Calculated properties

r2SCAN gives BaGd₂Sc₂O₇ [P4₂/mnm, no. 136] an rms thermal displacement of O atoms parallel to c at 298 K of 0.086 Å and an rms displacement of O perpendicular to c at 298 K of 0.084 Å. r2SCAN+U and HSE06 gives Ca₂TaVO₆ [P-1, no. 2] an electronic dielectric constant of 4.53, an ionic permittivity of 19.2, a refraction index of 2.13, a Δn of 0.090, a sub-bandgap reflectance of 0.130 and an electronic polarizability of 15.1 Å³ per formula unit. r2SCAN + SOC gives holes in Hf2Pd2AlBi [I-42d] (remark: The undoped crystal's own electrons and holes change the coefficient by 10 μV/K or more up to 10¹⁹ per cm³ at 600 K and up to 10²⁰ at 900 K, and the second set's often at heavier doping and lower temperature too. Those values, of which some even have their sign reversed, hang on the gap, and on giving electrons and holes the same relaxation time. HSE06 gives these bands a gap of 0.56 eV) a peak relaxation-time-normalized power factor at room temperature of 18 ×10¹⁰ W/(m K² s), a peak relaxation-time-normalized power factor at 600 K of 40 ×10¹⁰ W/(m K² s) and a peak relaxation-time-normalized power factor at 900 K of 52 ×10¹⁰ W/(m K² s). r2SCAN gives Nb7B6C3 [Cmmm] (remark: without LO-TO splitting) a highest phonon wavenumber at q = 0 (without LO–TO splitting) of 783 cm⁻¹. r2SCAN gives Mg3Ti2O7 [Cmc21] (at 600 K) an a-axis lattice thermal conductivity of a single 100 nm grain of 2.3 W m-1 K-1, a b-axis κph within one 100 nm crystallite of 2.7 W m-1 K-1 and a c-axis lattice thermal conductivity of a single 100 nm grain of 2.4 W m-1 K-1. r2SCAN gives FeCo [Fd-3m, no. 227] (600 K) a 50% thermal conductivity accumulation frequency of 179 cm⁻¹ and a 90% thermal conductivity accumulation frequency of 240 cm⁻¹. r2SCAN + SOC gives mobile electrons in BaCaMgAsP [Cmc2₁, no. 36] a maximum S²σ/τ at room temperature for abs(S) ≥ 100 μV/K of 3.7 ×10¹⁰ W/(m K² s), a maximum S²σ/τ at 600 K for abs(S) ≥ 100 μV/K of 10 ×10¹⁰ W/(m K² s) and a maximum S²σ/τ at 900 K for abs(S) ≥ 100 μV/K of 25 ×10¹⁰ W/(m K² s). r2SCAN gives ZrNF [P2₁/c, no. 14] an electron Fröhlich coupling constant of 2.15, an electron polaron stabilization energy of 164 meV, an electron polaron mass of 1.8 m_e and an effective LO phonon energy ħω_LO of 75 meV. r2SCAN predicts that CuO [P4₂/mmc, no. 131] (600 K) has an a-axis lattice thermal conductivity of 25 W m-1 K-1, a κL along b of 25 W m-1 K-1 and a phonon thermal conductivity parallel to c of 15 W m-1 K-1. r2SCAN and HSE06 gives marcasite-type NaO₂ an εs of 4.2. r2SCAN + SOC gives mobile electrons in Nb₂O₅ [P2₁/m, no. 11] a 900 K Seebeck coefficient when doped to 1e+18 carriers per cubic centimeter of -730 μV K⁻¹, a 900 K Seebeck coefficient when doped to 1e+19 carriers per cubic centimeter of -532 μV K⁻¹, a 900 K Seebeck coefficient when doped to 1e+20 carriers per cubic centimeter of -334 μV K⁻¹ and a 900 K Seebeck coefficient when doped to 1e+21 carriers per cubic centimeter of -141 μV K⁻¹. r2SCAN + SOC predicts that holes in ZnCl2 [I-42d] has a 600 K Seebeck coefficient when doped to 1e+18 carriers per cubic centimeter of 778 μV K⁻¹, a 600 K Seebeck coefficient when doped to 1e+19 carriers per cubic centimeter of 579 μV K⁻¹, a 600 K Seebeck coefficient when doped to 1e+20 carriers per cubic centimeter of 383 μV K⁻¹ and a 600 K Seebeck coefficient when doped to 1e+21 carriers per cubic centimeter of 199 μV K⁻¹. r2SCAN + SOC predicts that hole carriers in clinopyroxene MgGeO₃ [C2/c, no. 15] has a 600 K Seebeck coefficient when doped to 1e+18 carriers per cubic centimeter of 753 μV K⁻¹, a 600 K Seebeck coefficient when doped to 1e+19 carriers per cubic centimeter of 555 μV K⁻¹, a 600 K Seebeck coefficient when doped to 1e+20 carriers per cubic centimeter of 358 μV K⁻¹ and a 600 K Seebeck coefficient when doped to 1e+21 carriers per cubic centimeter of 173 μV K⁻¹. HSE06 + SOC predicts that electrons in Bi(HSeO3)(SeO3) [Cc] has a peak relaxation-time-normalized power factor at room temperature of 7.5 ×10¹⁰ W/(m K² s), a peak relaxation-time-normalized power factor at 600 K of 14 ×10¹⁰ W/(m K² s) and a peak relaxation-time-normalized power factor at 900 K of 19 ×10¹⁰ W/(m K² s). r2SCAN + SOC predicts that holes in ScSiSe3 [R-3] (remark: The undoped crystal's own electrons and holes change the coefficient by 10 μV/K or more up to 10¹⁸ per cm³ at 900 K, and the second set's often at heavier doping and lower temperature too. Those values hang on the gap, and on giving electrons and holes the same relaxation time. r2SCAN usually makes a gap too narrow. HSE06 gives these bands a gap of 2.02 eV) has a 900 K Seebeck coefficient when doped to 1e+18 carriers per cubic centimeter of 750 μV K⁻¹, a 900 K Seebeck coefficient when doped to 1e+19 carriers per cubic centimeter of 595 μV K⁻¹, a 900 K Seebeck coefficient when doped to 1e+20 carriers per cubic centimeter of 397 μV K⁻¹ and a 900 K Seebeck coefficient when doped to 1e+21 carriers per cubic centimeter of 197 μV K⁻¹. r2SCAN+U predicts that ZnVO₃ [Pnma, no. 62] has an O a-axis RMS displacement at 298 K of 0.074 Å, a root mean square displacement (RMSD) of O along the crystallographic b axis at 298 K of 0.079 Å and an rms thermal displacement of O atoms parallel to c at 298 K of 0.073 Å. r2SCAN+U predicts that hollandite-type MnO₂ (remark: without LO-TO splitting) has a highest phonon wavenumber at q = 0 (without LO–TO splitting) of 809 cm⁻¹. Experimentally, MnO2 (lambda, delithiated spinel, Fd-3m) has a highest zone-centre phonon of 640 cm⁻¹ (powder, ex situ Raman mapping). PBEsol gives Nb₄VS₈ [P6₃/mmc, no. 194] a current-weighted electron mean free path at room temperature of 7.3 nm and a net majority-spin polarisation of the electric current of -43 %. PBEsol predicts that ScFe₄Al₈ [I4/mmm, no. 139] has a resistivity ρa at room temperature of 18 μΩ cm and a ρ (I ∥ c) at room temperature of 33 μΩ cm. r2SCAN+rVV10 gives TaNi₂Te₃ [P2₁/m, no. 11] a DOS at EF with SOC of 0.38 per eV per atom. r2SCAN gives brownmillerite-type Sr₂In₂O₅ (remark: signs depend on the cell's orientation) a Pockels coefficient r33 of -2.91 pm/V, a Pockels coefficient r13 of 1.46 pm/V, a Pockels coefficient r51 of 1.36 pm/V, a Pockels coefficient r23 of 0.59 pm/V and a Pockels coefficient r42 of 0.54 pm/V. r2SCAN gives ZrTiO4 [P2/c] a vibrational free energy at 50 K of 73 meV/atom, a vibrational free energy at 100 K of 72 meV/atom, a vibrational free energy at 200 K of 66 meV/atom, a vibrational free energy at 298 K of 53 meV/atom, a vibrational free energy at 600 K of -23 meV/atom and a vibrational free energy at 1000 K of -177 meV/atom. HSE06 + SOC gives PdAu2F6 [P-1] an equilibrium electron-hole pair density of the undoped crystal at 900 K of 7.6e+15 cm⁻³. r2SCAN predicts that fluorite-type UN₂ has an electronic dielectric constant of 19.0, an ionic permittivity of 46.5, a refraction index of 4.36, a Δn of 0.000, a sub-bandgap reflectance of 0.393 and an electronic polarizability of 7.46 Å³ per formula unit.